GGA-PBE run on shandite Rh3Sn2S2 finished: volume per atom = 18.1 Å³/atom
LDA run on L12 Au3Pd in Pm-3m finished: volume per atom = 15.9 Å³/atom
r²SCAN run on Ti2AlC MAX phase in P63/mmc finished: volume per atom = 13.9 Å³/atom
GGA-PBEsol run on Cs2TiCl6 in Fm-3m, under biaxial strain of +1.6% in the (001) plane finished: volume per atom = 29.8 Å³/atom; vs experiment: unstrained Cs2TiCl6 (Fm-3m): volume 29.64 Å³/atom (diffraction)